Simulation summary

| formula | space group | method | result | experiment |
|---|---|---|---|---|
| CsPaSe3 | R-3m | r2SCAN+rVV10 | cell volume per atom 36 Å^3/atom | - |
| LuHf2TaO8 | P2 | r²SCAN | heat of formation -3.6 eV atom⁻¹ | - |
| BaCd2P2 | P-3m1 | DD-RSH-CAM with spin-orbit coupling | calculated band gap Eg 1.5 eV | band gap 1.46 eV (powder, photoluminescence) |
| KPt2S3 | R-3m | PBE | net magnetic moment μ 0.0 μB per atom | - |